DFT results

Crystal; Symmetry; Case; Theory; Remark; top zone-centre optical mode [cm⁻¹]; measured
As2In3Sb; P3m1; -; PET-MAD-S 1.6 (machine-learned potential); without LO-TO splitting; 211; -
Te3MoO12; Im-3m; -; PET-OMat-S (machine-learned potential); without LO-TO splitting; 913; -
Cs2La2OSb2; Imm2; -; MACE-MPA-0 (machine-learned potential); without LO-TO splitting; 407; -
O2PbTeTi; P4mm; -; DFT-PBEsol; without LO-TO splitting; 419; -
Hf2NbO8Ti; P-42m; -; MACE-MPA-0 (machine-learned potential); without LO-TO splitting; 676; -
AgAs4Cu3S4; Pm; -; PET-OMat-S (machine-learned potential); without LO-TO splitting; 359; -
AlCu3; P4/mmm; [001] axis strained uniaxially by -3%; DFT-PBE; without LO-TO splitting; 286; -
rock-salt scandium nitride; -; -; DFT-r2SCAN; without LO-TO splitting; 307; ScN (Fm-3m): highest zone-centre phonon = 340.7 cm⁻¹ (film, spectroscopic ellipsometry)
Cu2ZnGeTe4; I-42m; +3% uniaxial strain along [001]; DFT-r2SCAN; without LO-TO splitting; 221; -
4H-silicon carbide; -; (0001) plane strained biaxially by +0.5%; Tersoff (force field); without LO-TO splitting; 985; unstrained SiC (3-layer polytype, F-43m): highest zone-centre phonon = 795 cm⁻¹ (Raman)
MgPbS2; R-3m; -; DFT (LDA); without LO-TO splitting; 268; -
NbW; Cmmm; -; CHGNet 0.3.0 (machine-learned potential); without LO-TO splitting; 167; -
germanium monosulfide; -; two-dimensional (2D) nanosheet, isotropic in-plane strain of +1.5%; MACE-MPA-0 (machine-learned potential); without LO-TO splitting; 306; -
BaTaO3; Pm-3m; +3% biaxial strain in the (111) plane, other dimensions held; PET-OMAD-S (machine-learned potential); without LO-TO splitting; 485; -
As5Ga5InN; P3m1; -; PET-OMAD-S (machine-learned potential); without LO-TO splitting; 518; -
tetramanganese nitride; P-43m; -; DFT (LDA); without LO-TO splitting; 586; -
PbGeO4; Cmmm; -; DFT-PBE; without LO-TO splitting; 666; -
Cu2Sc; I4/mmm; pressurized to 10 GPa; PET-OMAD-S (machine-learned potential); without LO-TO splitting; 299; -
CN3Sc4; Pm-3m; -; PET-OMat-S (machine-learned potential); without LO-TO splitting; 511; -
CsS6W2; Fd-3m; -; PET-MAD-S 1.6 (machine-learned potential); without LO-TO splitting; 483; -
As2Ga3InSb2; P3m1; -; DFT-PBE; without LO-TO splitting; 234; -
CuGaO8W2; P2; -; PET-MAD-S 1.6 (machine-learned potential); without LO-TO splitting; 824; -
CsH2Rb; P4/mmm; -; DFT-r2SCAN; without LO-TO splitting; 737; -
GeRu4Sn3; R3; -; SevenNet-l3i5 (machine-learned potential); without LO-TO splitting; 245; -